Calculated properties

## RhIrO4 (Cmmm), -2% biaxial strain in the (100) plane
PW91 results
atomic volume: 10.5 Å³/atom

## monoclinic ordered W0.75Mo0.25 (P2/m, No. 10)
EAM (force field) results
atomic volume: 15.9 Å³/atom

## 6H-SiC (P6_3mc, No. 186), initial space group P63mc, form 2
MACE-MPA-0 (machine-learned potential) results
atomic volume: 10.6 Å³/atom
observed: volume = 10.36 Å³/atom (6-layer polytype, diffraction)

## Zn2SiO4-II, under uniaxial strain of +2.4% in the [001] direction
rigid-ion Morse (force field) results
atomic volume: 11.3 Å³/atom
observed: unstrained Zn2SiO4 (R-3): volume = 12.52 Å³/atom (diffraction)